revPBE gives ordered CdSe0.5S0.5 (space group R3m) (remark: doubtful: it includes the strain energy of another functional's geometry) an energy difference ΔE with respect to the P-4m2 ordered configuration of 1.602 meV per atom. HSE06 gives As1 B3 In1 N3 (space group Pmm2) a computed E_gap of 0.00 eV. PET-OMAD-S+D3(BJ) (machine-learned potential) gives ordered W0.5Mo0.5S1.5Te0.5 (space group P3m1) (biaxial ε∥ = -1.5%, (0001) plane) an atomic volume of 17.5 Å³ per atom. HSE06@PBE predicts that Ca1 O6 Pb1 Zr2 (space group P4/mmm) has a computed E_gap of 4.16 eV. PET-MAD-S 1.6 (machine-learned potential) gives CuGaSe2 (space group P4/mmm) (+1.5% uniaxial strain along [001]) an atomic volume of 18.3 Å³ per atom. When unstrained CuGaSe2 (I-42d) is measured, the volume is 21.76 Å³/atom (293 K, diffraction). rev-vdW-DF2 predicts that Pd1 Pt1 Si1 (space group F-43m) ([001] axis strained uniaxially by -1.5%) has a lowest zone-center optical phonon frequency (negative if imaginary) of 168.8 cm^-1. SevenNet-0 (machine-learned potential) gives a sheet of CdI2 (-1.5% biaxial strain in its plane) (remark: without LO-TO splitting) a highest optical phonon frequency at Γ of 122 cm^-1. PBEsol predicts that ordered Hf0.5Ti0.5S2 (space group Pmmn) (using the HfZrS4 cell parameters) has a mean NN distance of 2.489 Å and an average distance from the Ti site to its 4 nearest neighbors of 2.462 Å. PBEsol predicts that ordered In0.5Ga0.5P0.5Sb0.5 (space group R3m) (biaxial ε∥ = -1.5%, (0001) plane) has a strain energy of 5.169 meV per atom and a direction-averaged in-plane stress σip (positive for tension) of -2.044 GPa. PBE gives Fe1 La1 O6 Sr2 (space group R-3) a unit cell dimension a of 5.954 Å, a length of lattice vector c of 13.93 Å, a mass density of 5.430 g cm⁻³ and a mean NN distance of 2.069 Å. EAM (force field) gives Ag1 Cu2 Ni1 (space group R-3m) (remark: without LO-TO splitting) a highest optical phonon frequency at Γ of 262 cm^-1. LDA predicts that Mn1 O4 V1 (space group Cmmm) has a DOS within ~0.2 eV of EF of 0.526 states/eV per atom, a spin polarization ratio near the Fermi energy of -36.76 % and a max. atomic spin moment ms of 2.287 μ_B.